Simulation summary

double perovskite Ba2MgWO6 (Fm-3m) by DFT (r2SCAN) (remark: of the electrons alone, at long wavelengths) → refractive index (RI) 2.06, Δn 0.000
Ga2Sn2S5 (#33) by AM05 → volume 23.7 Å³ per atom [measured: volume = 23.33 Å³/atom (diffraction)]
GdPd (Cmcm) by BLYP → volume 24.5 Å³ per atom [measured: volume = 22.41 Å³/atom (diffraction)]
antifluorite Mg2Si by BEEF-vdW → volume 21.5 Å³ per atom [measured: volume = 21.22 Å³/atom (diffraction)]